Simulation summary

At the r2SCAN meta-GGA level, Mn2B [I4/mcm] (+2% biaxial strain in the (100) plane, other dimensions held) shows an electronic density of states near the Fermi level (within about 0.2 eV) of 0.855 states/eV per atom, an E_strain of 16.34 meV per atom and an avg. in-plane stress (+ = tension) of 14.48 GPa. According to r2SCAN meta-GGA, TaNbAgNi [P4mm] has a ρ_0λ within the basal plane of 11.90 10⁻¹⁶ Ω m² and a c-axis resistivity scaling figure of merit (ρ_0λ) of 19.21 10⁻¹⁶ Ω m². At the PET-MAD-S 1.6 (machine-learned potential) level, Zr2BC [Amm2] shows an enthalpy of formation of -0.61 eV/atom. At the HSEsol+SOC level, ruthenium [Cmcm] shows a mean atomic volume of 13.0 Å³ per atom. In the lab, Ru (P63/mmc) shows a volume of 13.55 Å³/atom (diffraction).